Calculated properties

Crystal & Space group & System & Functional & Result & experiment \\
\hline
Cs$_{2}$La$_{2}$S$_{3}$ & R$\bar{3}$m, #166 & - & rev-vdW-DF2 & maximum magnetic moment on an individual atom 0.07 μB; magnetization 0.01 T; spin polarization ratio at the Fermi energy (absolute value) 10 % & - \\
BaPbS4 & C2 & - & DFT-r2SCAN & cell volume per atom 27.8 A^3/atom & - \\
HfCoRuGa & F$\bar{4}$3m, #216 & - & DFT-r2SCAN & modulus of elasticity in shear 106 GPa; elastic modulus 271 GPa & - \\
InVO4 & Cmcm & - & DFT-r2SCAN & ΔE$_{f}$ -2.28 eV atom⁻¹ & - \\
MgBe$_{3}$Te$_{4}$ & Pmn2$_{1}$, #31 & - & DFT-r2SCAN & crystallographic density D$_{x}$ 4.63 g/cc; E$_{hull}$ (compound itself excluded from the hull) 43 meV atom⁻¹; cohesive energy E$_{c}$ 3.34 eV atom⁻¹ & - \\
Bi10Ge4O23 & P1 & - & DFT-r2SCAN & crystallographic density D$_{x}$ 8.01 g/cc; E$_{hull}$ (compound itself excluded from the hull) 37 meV atom⁻¹; cohesive energy E$_{c}$ 4.27 eV atom⁻¹ & - \\
Cs$_{3}$Sr$_{2}$Ta$_{3}$O$_{10}$ & I4/mmm, #139 & (001)-oriented surface & r2SCAN+rVV10 & surface energy σ 0.10 J m-2 & - \\
Li2Mg3HfW2O12 & R3 & - & r2SCAN+U & bulk modulus B 139 GPa & - \\
K$_{2}$MgS$_{2}$ & Ibam, #72 & - & DFT-HSE06 & calculated band-gap energy 3.90 eV & - \\
La2InAlO6 & P21/c & - & DFT-r2SCAN & bulk modulus B 173 GPa & - \\
TaMo$_{4}$Si & P4$_{2}$/mmc, #131 & - & DFT-r2SCAN & net spin moment 0.00 μB per atom & - \\
Sr$_{2}$Si$_{5}$N$_{8}$ & Cc, #9 & - & DFT-r2SCAN & ΔE$_{f}$ -1.38 eV atom⁻¹ & - \\
CeAl$_{2}$ (cerium dialuminide) & I4$_{1}$/amd, #141 & - & DFT-r2SCAN & cell volume per atom 24.6 A^3/atom & CeAl2 (Fd-3m): volume 21.74 Å³/atom (diffraction) \\
(H3O)4(N2O5)(NO3)4 & C2 & - & r2SCAN+rVV10 & calculated band-gap energy 3.66 eV & - \\
AsPSe3 & P21/c & (102) surface & r2SCAN+D4 & IP 5.55 eV & - \\
Ta$_{4}$Mo$_{3}$C$_{8}$ & I4/mmm, #139 & - & DFT-r2SCAN & cell volume per atom 11.2 A^3/atom & - \\